First-principles data

With OFR2, we obtain for tetragonal Bi4 Sb1 Y5 (I4/m, no. 87) (remark: doubtful: it includes the strain energy of another functional's geometry) an E_form of -1.10 eV atom⁻¹.
With r2SCAN, we obtain for Sb_Sn in cubic Sn1 Ta3 (Pm-3n, no. 223) (1 in every 16 substituted) an electronic DOS in a window of about ±0.4 eV centered on the Fermi energy of 0.893 states/eV per atom.
With vdW-DF-cx, we obtain for a (101) slab of tetragonal Ir1 Ni4 Sc5 (P4/mmm, no. 123) (9.2 Å thick film) an electronic DOS in a window of about ±0.2 eV centered on the Fermi energy of 0.692 states/eV per atom.
With r2SCAN, we obtain for Mn_Zr (next to 2 Nb and 6 Rh) in monoclinic Nb1 Rh5 Zr6 (C2/m, no. 12) (1 in every 12 substituted) a substitutional energy of 0.58 eV.
Calculations on Lu_Sc in AlB2-type ScB2 (P6/mmm, no. 191) (1 in every 18 substituted) with HSE06 yield an electronic DOS in a window of about ±0.4 eV centered on the Fermi energy of 0.224 states/eV per atom.
Calculations on a (100) slab of tetragonal La1 Ni1 P2 Rh1 (P4/nmm, no. 129) (8.1 Å thick film) with r2SCAN yield an electronic DOS in a window of about ±0.2 eV centered on the Fermi energy of 0.417 states/eV per atom.
Calculations on a film with its surfaces parallel to the (010) planes of Bi1 Mg5 Rh6 (approx. thickness: 13 Å, orientation: {110} (parent cubic basis), substitution: Zn for outermost Mg) with HSE06 yield a work function φ of 4.62 eV.
Calculations on orthorhombic Ag3 Bi4 Li1 O8 Se4 Zr2 (C222, no. 21) with PBEsol (remark: doubtful) yield a reciprocal of the direction-averaged inverse hole effective mass of 0.559 m0.
Calculations on a (100) slab of tetragonal Se4 Sn1 Y5 (I4/m, no. 87) (13.7 Å thick film) with r2SCAN yield a mean nearest-neighbor separation of 2.838 Å, a film thickness t from the outermost nuclear positions of 13.09 Å and a separation of the closest pair of atoms of 2.727 Å.
Calculations on In_Sn in tetragonal Mg7 Sn1 (I4/mmm, no. 139) (1 in every 9 substituted) with LDA yield an electronic DOS in a window of about ±0.4 eV centered on the Fermi energy of 0.397 states/eV per atom.
With optB88-vdW, we obtain for cubic Ba2 Cd1 O6 Re1 (Fm-3m, no. 225) an electronic DOS in a window of about ±0.4 eV centered on the Fermi energy of 0.446 states/eV per atom, a spin polarisation of the electronic states near the Fermi level of 52.79 % and a largest local magnetic moment (spin contribution) of 0.731 μ_B.
With r²SCAN+rVV10, we obtain for an atomically thin sheet of rhombohedral O1 Tl2 (R-3m, no. 166) (1L) a reciprocal of the direction-averaged inverse hole effective mass of 0.264 m0.
Calculations on V substituting for Ti in TiPd6In (P4/mmm) (1 in 4) with r2SCAN yield an electronic DOS in a window of about ±0.4 eV centered on the Fermi energy of 0.457 states/eV per atom.
Calculations on a (001) slab of orthorhombic Ba1 Cl4 Zn1 (Pbcn, no. 60) (6.8 Å thick film) with HSE12 yield an ionization potential (IP) of 9.09 eV.
With PET-OMat-S (machine-learned potential), we obtain for rhombohedral Pb3 Se2 Sn2 Te3 (R3m, no. 160) a K0 of 33 GPa.
When Fe3Ge (Pm-3m) is measured, the ordered moment is 2.2 μB (for Fe, magnetization and Mossbauer spectroscopy). With PBEsol, we obtain for Fe3Ge (Pm-3m) an electronic DOS in a window of about ±0.4 eV centered on the Fermi energy of 0.931 states/eV per atom, a spin polarisation of the electronic states near the Fermi level of -52.16 % and a largest local magnetic moment (spin contribution) of 2.140 μ_B.